1. Ba2O6TiZr in P4/mmm, No. 123, under 4 GPa pressure: PBE+U calculated band gap Eg 2.42 eV [lab value: Ba2O6TiZr (alloy, Pm-3m) at ambient pressure: band gap 3.3 eV (diffuse reflectance)]
2. ordered In0.5Ga0.5N in P3m1, No. 156, P3m1-ordered, unlike-pair fraction 50%: MACE-MPA-0+D3(BJ) (machine-learned potential) average volume per atom 13.5 Å3/atom
3. AlNO4 in P21, No. 4: HSE06@PBE calculated band gap Eg 7.62 eV
4. 1T-TiTe2 in P-3m1: r2SCAN+rVV10 average volume per atom 27.4 Å3/atom [lab value: volume 26.76 Å³/atom (diffraction)]
5. ordered Sn0.0625Si0.4375Ge0.5 in P-4m2, No. 115, under 4 GPa pressure: PBE0@PBE calculated lowest direct bandgap 1.338 eV
6. 3C-CSi, under 2 GPa pressure: DFT-r2SCAN calculated band gap Eg 1.72 eV [lab value: CSi (3C, F-43m) at ambient pressure: band gap 2.4 eV (300 K)]
7. AlN4Nb3 in Pm-3m, No. 221: MACE-MPA-0 (machine-learned potential) bulk elastic modulus 315 GPa
8. ordered Si0.5Sn0.5 in Fm-3m, No. 225: DFT-r2SCAN average volume per atom 22.2 Å3/atom
9. h-BN in P63/mmc, No. 194, uniaxial [1-100] strain of +1.6%: rev-vdW-DF2 lowest zone-centre optic mode frequency (negative when imaginary) 33.29 cm^-1
10. ordered Si0.5Ge2.5N4 in Pm, No. 6, shear strain of +2.25% between the [010] and [001] directions: vdW-DF-cx (remark: doubtful) hole eff. mass (directional harmonic avg.) 8.551 mₑ
11. CuTh2 in I4/mcm, No. 140: BLYP calculated band gap Eg 0.00 eV [lab value: band gap 0 eV (a metal, no gap)]
12. AgNaSe4SnZn in C2, No. 5, under 2 GPa pressure: DFT-r2SCAN hole eff. mass (directional harmonic avg.) 0.702 mₑ
13. MnNi in R-3m, No. 166: PET-OMat-S (machine-learned potential) average volume per atom 10.7 Å3/atom [lab value: MnNi (P4/mmm): volume 11.89 Å³/atom (diffraction)]
14. Cs2PNO6 in Pm, +1% biaxial strain in the (100) plane: PET-MAD-S 1.6 (machine-learned potential) (remark: doubtful: it relaxed to a cell whose proportions differ from the given one's by over 8%) strain energy 0.169 meV/atom, average in-plane stress (tensile positive) 0.121 GPa
15. PbSb2Te4, sheet: HSE06@PBE calculated lowest direct bandgap 1.325 eV
16. F2FeO2Sb in C2/c, No. 15, +2% (100) biaxial strain: DFT-r2SCAN (remark: doubtful) hole eff. mass (directional harmonic avg.) 1.380 mₑ
17. BaLi2Se2 in I4/mmm, No. 139: DFT-PBEsol (remark: doubtful: it includes the strain energy of another functional's geometry) formation energy from the elements -1.54 eV per atom
18. Ca2Ta2O7 in Fd-3m: revPBE CBM effective mass 0.71 mₑ
19. ordered NbSe1.5Te0.5 in P3m1, No. 156: DFT-PBE (remark: doubtful: it includes the strain energy of another functional's geometry) formation energy from the elements -0.73 eV per atom
20. O8V3Zr in C2/m, No. 12: DFT-PBE magnetic moment per atom 0.25 μ_B/atom
21. Li3PS4 in I-42m, No. 121, -0.75% (110) biaxial strain: DFT-PBE out-of-plane strain ε⊥ for the (110) orientation 0.769 %
22. Al5Ta3 in P4/mmm, No. 123: DFT-PBE crystal density 8.554 g cm⁻³, ⟨dNN⟩ 2.810 angstrom, unit cell dimension a 3.975 angstrom, unit-cell edge length c 8.328 angstrom, average distance from the Ta site to its 12 nearest neighbors 2.855 angstrom
23. AlCdInO4 in R3m, No. 160: DFT-HSE06 calculated band gap Eg 2.54 eV
24. B4Fe3Ni in Cm, No. 8: MACE-MPA-0 (machine-learned potential) lowest zone-centre optic mode frequency (negative when imaginary) 133.4 cm^-1